{"compound": "Ag2Sc3AsTe4", "space_group": "R-3m, no. 166", "method": "r2SCAN+rVV10, at 300 K with vibrations", "volume at 300 K with vibrations by r2SCAN [Å³ per atom]": 25.12}
{"compound": "theta-aluminum oxide", "method": "r2SCAN, at 300 K with vibrations", "volume at 300 K with vibrations by r2SCAN [Å³ per atom]": 9.46, "observed": "volume = 9.37 Å³/atom (diffraction)"}
{"compound": "Be2ScTaO6", "space_group": "R-3, no. 148", "method": "r2SCAN, at 300 K with vibrations", "volume at 300 K with vibrations by r2SCAN [Å³ per atom]": 10.10}
{"compound": "YMo(BO3)2", "space_group": "R-3", "method": "r2SCAN, at 300 K with vibrations", "volume at 300 K with vibrations by r2SCAN [Å³ per atom]": 11.03}
{"compound": "MgNi", "space_group": "Pm-3m", "method": "r2SCAN, at 300 K with vibrations", "volume at 300 K with vibrations by r2SCAN [Å³ per atom]": 13.94}
{"compound": "B3O3N", "space_group": "R32, no. 155", "method": "r2SCAN, at 300 K with vibrations", "volume at 300 K with vibrations by r2SCAN [Å³ per atom]": 9.69}
{"compound": "Y2WN4", "space_group": "Pnma, no. 62", "method": "r2SCAN, at 300 K with vibrations", "volume at 300 K with vibrations by r2SCAN [Å³ per atom]": 15.54}
{"compound": "half-Heusler ZrCoSb", "method": "r2SCAN, at 300 K with vibrations", "volume at 300 K with vibrations by r2SCAN [Å³ per atom]": 18.75}
{"compound": "Dy3Cu3Sb4", "space_group": "I-43d", "method": "r2SCAN, at 300 K with vibrations", "volume at 300 K with vibrations by r2SCAN [Å³ per atom]": 21.97}
{"compound": "EuPd3Se4", "space_group": "Pm-3n, no. 223", "method": "r2SCAN, at 300 K with vibrations", "volume at 300 K with vibrations by r2SCAN [Å³ per atom]": 21.94}
{"compound": "Ru7Pd5As36", "space_group": "P-3", "method": "r2SCAN, at 300 K with vibrations", "volume at 300 K with vibrations by r2SCAN [Å³ per atom]": 19.65}
{"compound": "gamma-TiCu", "space_group": "P4/nmm", "method": "r2SCAN, at 300 K with vibrations", "volume at 300 K with vibrations by r2SCAN [Å³ per atom]": 14.25, "observed": "volume = 14.22 Å³/atom (diffraction)"}
{"compound": "copper", "space_group": "Fm-3m, no. 225", "method": "r2SCAN, at 300 K with vibrations", "volume at 300 K with vibrations by r2SCAN [Å³ per atom]": 11.61, "observed": "volume = 11.81 Å³/atom (diffraction)"}
{"compound": "zinc-blende beryllium oxide", "method": "r2SCAN, at 300 K with vibrations", "volume at 300 K with vibrations by r2SCAN [Å³ per atom]": 6.95, "observed": "BeO (P63mc): volume = 6.90 Å³/atom (diffraction)"}
{"compound": "ordered Na0.25Li2.75P", "space_group": "P3m1, no. 156", "method": "r2SCAN+rVV10, at 300 K with vibrations", "volume at 300 K with vibrations by r2SCAN [Å³ per atom]": 15.73}
{"compound": "Tm2Zr5Nb", "space_group": "Amm2, no. 38", "method": "r2SCAN, at 300 K with vibrations", "volume at 300 K with vibrations by r2SCAN [Å³ per atom]": 24.12}